Simulation summary

PBE+U run on monoclinic Rb2NaMnCl6 (space group P21/c) finished: average volume per atom = 28.5 A^3/atom
r²SCAN run on monoclinic KYGeS4 (space group P21) finished: average volume per atom = 25.6 A^3/atom
r2SCAN+rVV10 run on rhombohedral K3LuBr6 (space group R-3c) finished: average volume per atom = 34.1 A^3/atom
r2SCAN+rVV10 run on monoclinic Li3Sc(BO3)2 (space group P21/c) finished: average volume per atom = 9.5 A^3/atom; vs experiment: volume 9.69 Å³/atom (293 K, diffraction)
HSE run on SrIn2S4 (space group R-3m) finished: average volume per atom = 28.0 A^3/atom; vs experiment: SrIn2S4 (Fddd): volume 25.66 Å³/atom (diffraction)
r²SCAN run on SrZrO3 (space group Imma) finished: average volume per atom = 13.9 A^3/atom; vs experiment: SrZrO3 (Pnma): volume 13.79 Å³/atom (diffraction)
GGA-PBE run on hexagonal YMnNi2Al2 (space group P6/mmm) finished: average volume per atom = 15.7 A^3/atom
r²SCAN run on Nb3N (space group R-3c) finished: average volume per atom = 14.9 A^3/atom
r2SCAN+rVV10 run on CoMnS2 (space group Pmc21) finished: average volume per atom = 19.4 A^3/atom
r2SCAN+U run on YCrVO7 (space group P1) finished: average volume per atom = 16.5 A^3/atom
r²SCAN run on Nb2BP (space group P63/mmc) finished: average volume per atom = 14.2 A^3/atom
r²SCAN run on CsLa2Br4Cl (space group I4/mcm) finished: average volume per atom = 33.8 A^3/atom
r²SCAN run on rhombohedral YBO3 (space group R-3c) finished: average volume per atom = 11.9 A^3/atom; vs experiment: YBO3 (Cmcm): volume 10.89 Å³/atom (diffraction)
r2SCAN+U run on tetragonal Rb2NiPtF6 (space group P4/mmm) finished: average volume per atom = 15.2 A^3/atom
r2SCAN+D3 run on monoclinic LaSb3F12 (space group Cm) finished: average volume per atom = 14.5 A^3/atom
r²SCAN run on Ca4PrPd2Cd3 (space group P4/mmm) finished: average volume per atom = 25.4 A^3/atom